At the MGGAC level, LiNbO3-type magnesium titanium trioxide shows a hole conductivity effective mass (directional harmonic mean) of 1.984 m₀.
At the r2SCAN level, Ga2NiRh3 in P-3m1 shows an a-axis length of 4.208 Å, a c lattice constant of 5.156 Å, a density of 10.64 g/cm3, a mean nearest-neighbour distance of 2.543 Å, a shortest center-to-vertex distance in the Rh coordination polyhedron of 2.526 Å and a first-shell Rh bond distance (max.) of 2.996 Å.
At the HISS level, Pd4Y3As4 in Immm shows a theoretical energy band gap of 0.00 eV.
According to r2SCAN, Ti5Co6Ni in Immm has a V/N of 12.3 Å³ per atom.
At the r2SCAN level, monoclinic niobium(IV) telluride in C2/m ((010)-plane biaxial strain: +4.5%) shows a V/N of 29.6 Å³ per atom. As measured, unstrained NbTe2 (C2/m) has a volume of 26.20 Å³/atom (diffraction).
At the r2SCAN level, Ir4ScMg in F-43m (same cell size and shape as MgYIr4) shows an electronic density of states near the Fermi level (within about 0.2 eV) of 0.887 states/eV per atom, an isotropic shear modulus μ (Hill approximation) of 48.83 GPa, a polycrystalline Young's modulus (Hill) of 134.7 GPa, a C11 of 209.5 GPa, a C12 of 175.2 GPa and a C44 of 95.05 GPa.
At the PET-OMat-S (machine-learned potential) level, Zn3Ni3Sc6BC2 in C2/m (remark: without LO-TO splitting) shows a top zone-centre optical mode of 824 cm^-1.
According to SCAN0, chalcopyrite copper thiogallate in I-42d (under uniaxial strain of -1% in the [110] direction) has a theoretical direct gap Eg,dir of 3.105 eV. When CuGaS2 (I-42d) is measured, the band gap is 2.53 eV (with an exciton binding energy of 29 meV added, extrapolated to 0 K, by photoluminescence, on a single crystal).
According to r2SCAN, ZnBe3Te3S in Ima2 has a formation energy from the elements of -0.57 eV per atom.
At the LDA level, W3TaS5Te3 in P3m1 ((0001)-plane biaxial strain: -1.5%) shows an electronic density of states near the Fermi level (within about 0.4 eV) of 0.227 states/eV per atom.
According to r2SCAN, SnAuCo2 in P4/mmm ((100)-plane biaxial strain: +2%) (remark: doubtful) has a lowest zone-center optical phonon frequency (negative if imaginary) of 70.37 cm^-1.
At the HSE06+D3 level, carbon dioxide (CO2) in Pnma (remark: doubtful: two programs disagree under rVV10) shows a lowest zone-center optical phonon frequency (negative if imaginary) of 40.16 cm^-1.
According to PBEsol, Al5GaAs6 in Pmm2 (+2.4% biaxial strain in (001), no Poisson relaxation) (remark: doubtful) has a static dielectric constant κ of 13.0.
According to PET-OMat-S (machine-learned potential), Cu3Al3SeS5 in P31m has a formation energy from the elements of -0.67 eV per atom.
At the LDA level, RuGe in P6/mmm shows an electronic density of states near the Fermi level (within about 0.2 eV) of 1.294 states/eV per atom.
At the r2SCAN level, CoSr2H5 in I4mm (same cell size and shape as Sr2IrH5) shows an isotropic shear modulus μ (Hill approximation) of 27.05 GPa, a polycrystalline Young's modulus (Hill) of 63.86 GPa, a C11 of 66.98 GPa, a C12 of 25.64 GPa and a C13 of 8.15 GPa.
At the optB88-vdW level, MnFePd2Ni4 in P4/mmm shows a magnetization M of 1.20 μB/atom.
According to PET-OMat-S (machine-learned potential), Fe2CrScC in P4/mmm has a C44 of 74.86 GPa, a ν (Hill average) of 0.256, a polycrystalline longitudinal sound velocity of 6.589 km/s, a polycrystalline shear wave velocity of 3.774 km/s and a Debye temperature (elastic) of 549.5 K.
According to r2SCAN, MnNiGa in P63/mmc (remark: doubtful) has an orbital moment of the most magnetic element of 0.006 μB.
At the PBEsol level, TiZr2SrBa2O9 in P-3m1 shows a formation energy from the elements of -3.35 eV per atom.
At the r2SCAN level, WMoO6 in P4mm (remark: doubtful: two programs disagree under PBEsol) shows a lowest zone-center optical phonon frequency (negative if imaginary) of -228.8 cm^-1.
According to r2SCAN, Fe3Cr in P63/mmc (remark: doubtful: it relaxed to a cell whose proportions differ from the given one's by over 8%) has a formation energy from the elements of 0.21 eV per atom.
At the HSE06 level, Ni3AgCu2Sn2 in R3m (remark: doubtful: it includes the strain energy of another functional's geometry) shows a formation energy from the elements of -0.03 eV per atom.
According to HSE06, Co7Rh in P-6m2 ((11-20)-plane biaxial strain: +2.4%) has a magnetization M of 1.80 μB/atom.
At the mBJ level, TaLaPb2O6 in R-3 shows a theoretical energy band gap of 4.00 eV.
According to PBEsol, thallium(I) hexafluoroantimonate (TlSbF6) in R-3 (remark: doubtful: two programs disagree under PBEsol) has a ν (Hill average) of 0.315.
At the rSCAN level, PbPd2 in P63/mmc shows an electronic density of states near the Fermi level (within about 0.2 eV) of 0.466 states/eV per atom.
At the r2SCAN+rVV10 level, Ge2Bi2S5 in P3m1 (P3m1 order with 43% unlike pairs) shows a relative energy taking the P-3m1 atomic ordering with 29% unlike-species pairs as zero of 17.44 meV/atom.
According to PBEsol, La3CoInS7 in P63 (spins alternating (0001) planes) has a maximum atom-resolved spin moment of 1.530 μB.
At the OFR2 level, Au2W in P6/mmm shows a formation energy from the elements of 0.51 eV per atom.
At the mBJ level, Tl3SeO4F in I4/mcm shows a theoretical direct gap Eg,dir of 3.989 eV.
According to PBEsol, ScYSe3 in P21/m (remark: doubtful) has a direction-averaged optical dielectric constant of 8.610 and a polarization-averaged long-wavelength refractive index of 2.934.